DFT results

Calculations on Mg2CdSe3 (Cc, no. 9) with revTPSS (remark: doubtful: it includes the strain energy of another functional's geometry) yield a formation energy per atom of -1.06 eV/atom. With DFT-PBEsol, we obtain for MgLa2TiO6 (R-3, no. 148) a formation energy per atom of -3.39 eV/atom. With r²SCANh+SOC, we obtain for ScSbO4 (C2/m, no. 12) a computed min. direct gap of 4.954 eV. Calculations on ZnCdSn3O8 (Cm, no. 8) (uniaxial [010] strain of +1.5%, laterally clamped) with DFT-r2SCAN yield a ⟨dNN⟩ of 2.055 Å, a min. Sn–1NN distance of 2.022 Å and a maximum distance from Sn to its first-shell neighbors of 2.124 Å. With SevenNet-0 (machine-learned potential), we obtain for A15 V3Sb a volume of 15.0 Å³ per atom. Measurements on it find a volume of 14.71 Å³/atom (diffraction). With MS1, we obtain for MoMnFeAl (P4mm, no. 99) ((100) biaxial strain, ε = +1.2%) an electronic DOS in a window of about ±0.2 eV centered on the Fermi energy of 0.365 states/eV per atom, a Fermi-surface average of vF of 2.896 10⁵ m/s, an energy difference ΔE with respect to the unstrained lattice of 5.016 meV/atom and an avg. in-plane stress (+ = tension) of 5.458 GPa. Calculations on GaIn4As3Sb2 (R3m, no. 160) with DFT-r2SCAN (remark: without LO-TO splitting) yield a top zone-centre optical mode of 246 1/cm. Calculations on Hf2RhAl3 (R-3m, no. 166) with DFT-PBEsol yield a basal-plane resistivity scaling figure of merit (ρ0λ) of 16.56 10⁻¹⁶ Ω m², a c-axis resistivity–mean free path product of 9.714 10⁻¹⁶ Ω m², a ν_VRH of 0.249, a longitudinal sound velocity vl (polycrystalline) of 5.458 km/s, a polycrystalline transverse sound velocity of 3.157 km/s and an elastic Debye temperature θD of 410.3 K.